How well do first-principles methods describe Ca3Be2(HPO4)2(PO4)2·4H2O (P-1)?

Volume: expt.: 9.86 Å³/atom (diffraction) | calculated: r²SCAN 9.79 Å³/atom
Density: expt.: 2.54 g/cm³ (parafransoletite, specific gravity); 2.56 g/cm³ (parafransoletite, X-ray cell) | calculated: r²SCAN 2.58 g/cm³